## Ag2InGaO4 (C2/m)
r²SCANh results
cell volume per atom: 13.2 Å^3/atom

## orthorhombic magnesium niobate (MgNb2O6) (Pbcn)
HSE results
cell volume per atom: 11.3 Å^3/atom
expt.: volume = 11.31 Å³/atom (diffraction)

## cubic Mn12Ru17 (I-43m)
r²SCAN results
cell volume per atom: 13.3 Å^3/atom

## cubic LuAG (Lu3Al5O12) (Ia-3d)
r²SCAN0 results
cell volume per atom: 10.4 Å^3/atom

## CaBi2Se4 (Pnma)
r²SCAN results
cell volume per atom: 28.6 Å^3/atom

## K2NiF4-type Ba2ZrO4
r²SCAN+rVV10 results
cell volume per atom: 16.8 Å^3/atom
expt.: volume = 17.16 Å³/atom (diffraction)

## monoclinic Ca4Ag2O7 (P21/c)
r²SCAN+U results
cell volume per atom: 13.5 Å^3/atom

## orthorhombic LiLu4Ge4 (Pnma)
r²SCAN results
cell volume per atom: 20.8 Å^3/atom

## tetragonal PaAs2 (P4/nmm)
rev-vdW-DF2 results
cell volume per atom: 21.7 Å^3/atom
expt.: volume = 21.33 Å³/atom (diffraction)

## monoclinic Er2Si4CN6 (P21/c)
r²SCAN results
cell volume per atom: 11.5 Å^3/atom

## Zn3Te2Se (Cc)
r²SCAN+rVV10 results
cell volume per atom: 26.2 Å^3/atom

## monoclinic ordered Mg0.75Hg0.25O (Cm)
r²SCAN results
cell volume per atom: 13.1 Å^3/atom